Computed values

- cuprite Cu₂O, uniaxial [110] strain of +1.5%: mBJ computed lowest direct band-gap energy E_dir 0.801 eV; vs experimental value: unstrained Cu2O (Pn-3m): band gap = 2.1 eV (298 K)
- Ga2O3 (R-3): evGW@r2SCAN computed lowest direct band-gap energy E_dir 5.722 eV; vs experimental value: Ga2O3 (β, C2/m): smallest direct gap = 4.9 eV (ARPES)
- rock-salt GeTe: HSE06 (remark: doubtful) computed lowest direct band-gap energy E_dir 0.463 eV
- 8H-SiC, uniaxial [0001] strain of +1.5%: DD-r2SCANH computed lowest direct band-gap energy E_dir 4.164 eV; vs experimental value: unstrained SiC (3C, F-43m): smallest direct gap = 6.0 eV (298 K)
- LaCaNaF₆ (P3), (0001) biaxial strain, ε∥ = -3%, ε⊥ = 0: vdW-DF3-opt1 computed lowest direct band-gap energy E_dir 7.333 eV
- γ-nitrogen (N): HSE06+D3 computed lowest direct band-gap energy E_dir 9.376 eV; vs experimental value: N2 (Pa-3): optical gap = 8.5 eV (film, 6 K, VUV absorption)
- In₂Ga₄PSb₅ (P3m1): TPSSh computed lowest direct band-gap energy E_dir 0.242 eV
- KCN (Pnma): TASK computed lowest direct band-gap energy E_dir 7.159 eV
- pirquitasite (SnZnAg₂S₄) (I4̄), pressurized to 4 GPa: LC-ωPBE computed lowest direct band-gap energy E_dir 6.824 eV
- GaAlN2 (Pmn21): HSE06 computed lowest direct band-gap energy E_dir 4.291 eV
- AlK₂H₅ (P4/mmm): HISS computed lowest direct band-gap energy E_dir 4.223 eV
- Cd₄S₂SeTe (R3m), uniaxial [11̄00] strain of +1.5%: HSE06 computed lowest direct band-gap energy E_dir 0.732 eV
- Hg₃SSe₂ (I4̄m2): r2SCAN0 (remark: doubtful: the run may have ended in a false, metastable or unconverged electronic or spin state) computed lowest direct band-gap energy E_dir 0.243 eV
- CdBaS₂O₈ (R3̄), lattice parameters set to BaMgS₂O₈ values: HSE06 computed lowest direct band-gap energy E_dir 7.037 eV
- HgAlSI (P3m1): BEEF-vdW computed lowest direct band-gap energy E_dir 0.698 eV
- TiSn₂S₂Se₄ (P3̄m1): r2SCAN+rVV10 computed lowest direct band-gap energy E_dir 0.363 eV